DFT results

trigonal Ga₄Se₃S in #156 by PBE+D3(BJ) (remark: without LO-TO splitting) => highest zone-center phonon 332 cm⁻¹; vs experiment: Ga4Se3S (alloy, P-6m2): highest zone-centre phonon = 324.9 cm⁻¹ (300 K, Raman scattering)
rhombohedral FeInO₃ in #167 by SevenNet-0 (machine-learned potential) (remark: without LO-TO splitting) => highest zone-center phonon 534 cm⁻¹